Calculated properties

Formula; Space group; System; Method; Volume [Å³ per atom]; lab value
TaC; P63/mmc; -; DFT-r2SCAN; 13.0; TaC (Fm-3m): volume = 11.04 Å³/atom (diffraction)
MgZnO2; Pmm2; -; DFT-PBEsol; 11.9; -
zinc-blende HgTe; -; 3 GPa; PBE+D3; 33.5; HgTe (F-43m) at ambient pressure: volume = 33.50 Å³/atom (diffraction)
MgCuO2; P-6m2; -; DFT (LDA); 10.5; -